Computed values

## NbWHf2Ge8 (Pmmm), in the NbWMo2Ge8 lattice
GGA-PBEsol results
density of states within about 0.4 eV of the Fermi level: 0.387 states/eV per atom

## L10 PdZn (P4/mmm)
GGA-PBEsol results
volume: 13.7 Å³ per atom
experiment: volume = 14.06 Å³/atom (diffraction)

## LiAgGeS3 (P21), +2% biaxial (001) strain at constant perpendicular cell length
GGA-PBE results
energy relative to the unstrained cell: 4.693 meV/atom
mean in-plane stress, positive in tension: 1.660 GPa

## ordered Sc0.6Al0.4N (I4/mmm)
GGA-PBEsol results
remark: doubtful: it includes the strain energy of another functional's geometry
formation energy: -1.73 eV per atom

## SiGe7 (P-43m), +2% biaxial strain in the (110) plane
AM05 results
remark: without LO-TO splitting
highest zone-center phonon: 366 cm⁻¹

## Ta5Nb5Si6 (I-4)
DFT-LDA results
density of states within about 0.4 eV of the Fermi level: 0.402 states/eV per atom

## ordered Ta0.5Nb0.5C (P-6), -1% (10-10) biaxial strain
GGA-PBEsol results
volume: 11.9 Å³ per atom

## Mo4S3Se5 (P3m1), +0.8% biaxial strain in the (0001) plane
PBE0@PBE results
theoretical smallest direct gap: 2.285 eV

## GeSiO4 (Cmmm)
HSEsol results
theoretical band gap: 4.62 eV

## ordered Si3.5Ge0.5C3 (Imm2)
PET-OMat-S (machine-learned potential) results
volume: 11.6 Å³ per atom

## NaIF2 (R-3m)
GGA-PBEsol results
volume: 22.6 Å³ per atom

## MoS3, sheet
GGA-PBEsol results
electron affinity: 5.57 eV

## Ga4AsSb2P (Pm)
PET-OMat-S (machine-learned potential) results
remark: without LO-TO splitting
highest zone-center phonon: 314 cm⁻¹

## Al3PAs2 (P3m1), [11-20]–[0001] shear strain: +4.5%
PBE+D3 results
electron effective mass: 0.34 electron masses

## Zr2FeNi3 (R-3m)
optB88-vdW results
volume: 13.9 Å³ per atom

## CeRuPO (P4/nmm), under an applied pressure of 20 GPa
r2SCAN+rVV10 results
magnetic moment: 0.15 μB per atom
experiment: CeRuPO (tetragonal ZrCuSiAs type, P4/nmm) at ambient pressure: saturation moment per atom = 0.1075 μB (single crystal, along c, 2 K, SQUID magnetization)

## Li4AsH (I41/a)
PET-MAD-S 1.6 (machine-learned potential) results
bulk modulus: 27 GPa

## Ba2SnTiO6 (P4/mmm)
HSE results
theoretical band gap: 3.05 eV

## AlBN2 (Cm), +1% biaxial (001) strain at constant perpendicular cell length
r2SCAN+rVV10 results
electron effective mass: 0.76 electron masses

## LuFe6Ge3Si3 (P-6m2), FM ordering
GGA-PBEsol results
lattice constant a: 4.936 Å
lattice constant c: 7.805 Å
density: 8.188 g/cm³
mean distance to the nearest neighbour: 2.426 Å

## Ga5AlN4P2 (Cm), -1% (001) biaxial strain
MACE-MPA-0 (machine-learned potential) results
volume: 14.0 Å³ per atom

## Sc2In (P63/mmc), +0.5% biaxial strain in the (11-20) plane
GGA-PBEsol results
density of states within about 0.2 eV of the Fermi level: 1.366 states/eV per atom
energy relative to the unstrained cell: 0.452 meV/atom
mean in-plane stress, positive in tension: 0.647 GPa

## BaSrRu2O6 (Amm2), +1.5% (100) biaxial strain
MACE-MPA-0 (machine-learned potential) results
volume: 13.4 Å³ per atom

## La2PdSi6 (Amm2)
PET-OMat-S (machine-learned potential) results
volume: 20.5 Å³ per atom